Simulation summary

rev-vdW-DF2 predicts that La2PdCuGe2 in P-6m2, no. 187 has a volume of 23.0 Å³ per atom.
GGA-PBEsol predicts that scheelite-type SrMoO4 in I41/a has a volume of 14.4 Å³ per atom. In experiments on it, the volume is 14.71 Å³/atom (diffraction).
r²SCAN gives BaCaCdTe3 in Cmcm, no. 63 a lowest optical phonon at the zone centre (negative if imaginary) of 26.54 cm⁻¹, a mean electronic relative permittivity of 6.417 and a long-wavelength refractive index (mean over directions) of 2.533.
HISS predicts that L12 MnNi3 (under uniaxial strain of -1% in the [001] direction) (remark: doubtful: the run may have ended in a false, metastable or unconverged electronic or spin state) has a magnetic moment of 1.48 μB per atom. In experiments on unstrained MnNi3 (Cu3Au type, Pm-3m), the saturation moment per atom is 1.1 μB (0 K, ordered).
EAM (force field) predicts that elemental silver (Ag) ((111)-plane biaxial strain: +1.5%) has an energy relative to the unstrained cell of 4.382 meV/atom and a mean in-plane stress, positive in tension of 2.621 GPa.
rVV10 gives BaBi2Se4 in R-3m, no. 166 (lattice fixed to that of BaBi2S4) a calculated band gap of 0.49 eV.
r²SCAN+D3(BJ)-ATM predicts that CsCu4P3 in R-3m has a volume of 18.2 Å³ per atom.
PBEsol+DMFT gives VCo in Pm-3m, no. 221 a largest lasting moment of a d shell in the paramagnet of 0.820 μB, a largest instantaneous moment of a d shell of 1.989 μB and a mass enhancement of the quasiparticles of 2.230.
HSE gives InTe in Fm-3m (+1.2% biaxial strain in the (111) plane) an energy relative to the unstrained cell of 1.690 meV/atom.
rev-vdW-DF2 predicts that Sc3Ru2Au in Cmmm, no. 65 (remark: doubtful: it includes the strain energy of another functional's geometry) has a formation energy of -0.69 eV per atom.
optB86b-vdW predicts that LaSc2Ni in P4/mmm, no. 123 has a calculated band gap of 0.00 eV.
HSE predicts that LaSiGe in P6/mmm, no. 191 has a calculated band gap of 0.00 eV.
rVV10 gives TaNb3Se2 in P4mm a volume of 19.8 Å³ per atom.
GGA-PBEsol gives Sr2Ca4TeSe4S in C2, no. 5 (remark: doubtful) an electron effective mass of 0.37 electron masses.
GGA-PBEsol predicts that Sc3LaAl8 in P3m1, no. 156 has a volume of 18.9 Å³ per atom.
r²SCAN predicts that Ba3Pt3Al2ZnIn3 in Cm, no. 8 has a volume of 26.8 Å³ per atom.
GGA-PBEsol predicts that Cs2SrMg2S4 in C2/m, no. 12 has a static dielectric constant of 8.9.
PET-OMat-S (machine-learned potential) predicts that AgSbTe in C2/c, no. 15 has a lowest optical phonon at the zone centre (negative if imaginary) of 29.38 cm⁻¹, a mean lattice thermal conductivity at 300 K of 0.734 W/(m K) and a mean lattice thermal conductivity at 300 K with a single isotope of each element of 0.736 W/(m K).
r²SCAN+D3(BJ) gives Sb2S2Se in R3m, no. 160 a formation energy of -0.30 eV per atom.
HSE gives LaAu5 in F-43m, no. 216 a density of states within about 0.2 eV of the Fermi level of 0.456 states/eV per atom.
rev-vdW-DF2 predicts that hexagonal tungsten carbide in P-6m2, no. 187 (under uniaxial strain of +1.6% in the [0001] direction) has a volume of 10.5 Å³ per atom. In experiments on unstrained WC (P-6m2), the volume is 10.38 Å³/atom (diffraction).
r²SCAN+D4 gives ZnCdO2 in P4/mmm (+1.2% uniaxial strain along [001]) a volume of 11.6 Å³ per atom.
r²SCAN predicts that sodium cadmium phosphate (NaCdPO4) in I-4, no. 82 ((100)-plane biaxial strain: -3%) has a calculated band gap of 3.73 eV.
HSE predicts that InAl3As2Sb2 in R3m, no. 160 (under 6 GPa) has a calculated smallest direct gap of 1.434 eV.
HSE gives yttria (Y2O3) in Pbcn, no. 60 (under 15 GPa) a calculated smallest direct gap of 6.107 eV. In experiments on Y2O3 (cubic, Ia-3) at ambient pressure, the band gap is 5.6 eV.
r²SCAN predicts that zinc-blende GaAs in F-43m (+1.5% shear strain between [110] and [001]) has a calculated band gap of 0.88 eV. Measurements on unstrained GaAs (sphalerite, F-43m) find a band gap of 1.42 eV (298 K).
OFR2 gives VMo in Cmmm a density of states within about 0.2 eV of the Fermi level of 0.890 states/eV per atom, a mean Fermi velocity of 5.059 10⁵ m/s, a Drude plasma energy (mean over directions) of 7.313 eV and a resistivity times mean free path, ρλ (mean over directions) of 5.980 10⁻¹⁶ Ω m².
r²SCAN gives Heusler Co2MnSn a formation energy of -0.16 eV per atom. Experimentally, Co2MnSn (Fm-3m) has a formation enthalpy of -62.41 kJ/mol, or -0.1617 eV/atom (powder, 298 K, high-temperature direct synthesis calorimetry).
optB88-vdW predicts that CoTeI in Pmmn, no. 59 has a density of states within about 0.2 eV of the Fermi level of 0.454 states/eV per atom.
GGA-PBEsol gives Hf2Ti2CN3 in P-3m1, no. 164 a bulk modulus of 267 GPa.
HSE predicts that Ca3SiO in Imma, no. 74 ((001)-plane biaxial strain: +1%) (remark: without LO-TO splitting) has a highest zone-center phonon of 383 cm⁻¹.
HSE predicts that YLuTa2O8 in C2 has a formation energy of -3.38 eV per atom.